Computed values

At the HSE06 level, Hg2BeSeTe2 in Imm2, #44 shows a calculated band-gap energy of 0.79 eV. According to PBEsol, InNi2Y2 in Immm, #71 has a calculated band-gap energy of 0.00 eV. According to revTPSS, Zn2SnMg2Te5 in I-4m2, #119 has a calculated band-gap energy of 0.86 eV. According to HSE06, Lu3LaAs4 in Cmmm, #65 has a calculated band-gap energy of 0.00 eV. At the rSCAN level, BiTe in Fm-3m, #225 shows a calculated band-gap energy of 0.00 eV. According to HSE06, Mn8CaBaAs4 in P2/m, #10 has a calculated band-gap energy of 0.00 eV. At the GW (G0W0@PBEsol) level, C7H3F2N in P2_1/m, #11 (at 1.5 GPa) shows a calculated band-gap energy of 5.70 eV. Experiment gives Ta2O5 (phase not stated) a band gap of 4.0 eV. At the GLLB-SC level, B-Ta2O5 shows a calculated band-gap energy of 5.60 eV. According to HSE06, Ba3SiSe in Imma, #74 has a calculated band-gap energy of 0.57 eV. At the HSE06 level, ZnSn2Cd2Se5 in R3m, #160 (at 1.5 GPa) shows a calculated band-gap energy of 0.00 eV. At the rMS-RPBEl level, V4CrNi3 in P4/mmm shows a calculated band-gap energy of 0.00 eV. At the HSE06 level, Zr3TiO8 in P-43m (-1.2% biaxial strain in the (001) plane) shows a calculated band-gap energy of 5.21 eV. According to OFR2, AsCu3 in Pm-3m has a calculated band-gap energy of 0.00 eV. At the PBEsol+DMFT level, Ga4CoSc5 in P4/mmm, #123 (-3% biaxial strain in the (001) plane, other dimensions held) shows a calculated band-gap energy of 0.00 eV. According to HISS, SnMn3N in Cmcm, #63 (remark: doubtful: it relaxed to a cell whose proportions differ from the given one's by over 8%) has a calculated band-gap energy of 0.00 eV. Experimentally, SnBr2 (Pnma) has a band gap of 3.4 eV (powder, 300 K, diffuse reflectance). At the TASK level, SnBr2 in Pnma, #62 shows a calculated band-gap energy of 3.60 eV. At the HSE06+D3(BJ) level, GaIn7Se4S4 in P3m1, #156 (+1.5% biaxial strain in the (0001) plane) shows a calculated band-gap energy of 1.12 eV. According to r²SCAN, CoAuNa2O4 in Pm, #6 has a calculated band-gap energy of 1.34 eV. According to AM05, Zn2Cs2AsP in P-6m2, #187 has a calculated band-gap energy of 0.40 eV. According to HSE06, HfVS2Se2 in C2/m, #12 has a calculated band-gap energy of 0.00 eV. At the r²SCAN level, PbGe2Si5 in Pmm2 (remark: doubtful: the gap is so narrow that the bands may be crossed or inverted) shows a calculated band-gap energy of 0.10 eV. According to HSE06+D3(BJ), C4H12F4O2S2Sn2 in P-1, #2 (at 3 GPa) has a calculated band-gap energy of 4.99 eV. According to HSE06, V2CaBaO7 in C2, #5 has a calculated band-gap energy of 5.05 eV. At the B3LYP level, C6H8Cl2N2Ni in P2/c, #13 shows a calculated band-gap energy of 3.74 eV. According to HSE06, AlInO3 in R3c, #161 (-1.5% biaxial strain in the (0001) plane) has a calculated band-gap energy of 4.28 eV. According to PBEsol, Co2VSi2 in I4/mmm (on the lattice of Co2ZrSi2) has a calculated band-gap energy of 0.00 eV. At the PBEsol level, NbW2CN2 in Amm2 (-3% uniaxial strain along [100]) shows a calculated band-gap energy of 0.00 eV. At the GW (G0W0@r2SCAN) level, TaAg2LiSe4 in I-4, #82 shows a calculated band-gap energy of 2.15 eV. According to HSE06, Lu3ScO6 in R-3 has a calculated band-gap energy of 5.92 eV. According to HSE06, AuSeO3 in P2_1/m, #11 has a calculated band-gap energy of 0.00 eV. According to HSE06, Sn3Mg3Se2Te4 in C2/m, #12 (+3% uniaxial strain along [001]) has a calculated band-gap energy of 0.37 eV. Experiment gives unstrained Fe2O3 (hematite, R-3c) a band gap of 2.2 eV. According to r²SCAN, post-perovskite Fe2O3 in Cmcm (-1.6% biaxial strain in the (001) plane) has a calculated band-gap energy of 0.00 eV.